DFT results

Experimentally, V3Ge (Pm-3n) has a volume of 13.61 Å³/atom (diffraction). With SevenNet-l3i5 (machine-learned potential), we obtain for A15-type V₃Ge a volume of 13.5 Å³/atom.
With LAK, we obtain for AlIn₃N₄ in Pm, monoclinic ((001) plane strained biaxially by +3%, remaining dimensions unchanged) a mean electron mass of 0.11 m_e.